Computed values

crystal	space group	functional	shear modulus [GPa]	E-modulus [GPa]	lab value
BeSn(BO3)2	R-3	r²SCAN	85	221	-
Ti4VC4N	I4/m	r²SCAN	200	480	-
Mg3Ag	P63/mmc	r²SCAN	27	69	-
Si₃CO₄	C2/c	r²SCAN	48	116	-
Nd₃Cu₂Hf(PO₄)(SO₄)₃(TeO₃)₄	P1	r²SCAN+U	29	74	-
Sc2CoIrSi2	Pmc21	r²SCAN	92	228	-
BeZnAsI	Pna2₁	r²SCAN+rVV10	22	54	-
Fe2AlB2	P4/mbm	r²SCAN	168	413	Fe2AlB2 (Cmmm): shear modulus 107.7 GPa (298 K, mechanical resonance), Young's modulus 264.5 GPa (298 K, mechanical resonance)
Ru₇IrB₁₆	Pmm2	r²SCAN	162	411	-
BaZn₂(AsO₄)₂	C2/c	r²SCAN	19	50	-
CsZr₈Si₈Sb₄Te₄	Cmmm	r²SCAN+rVV10	40	98	-
ScSi2	Cmcm	r²SCAN	74	175	-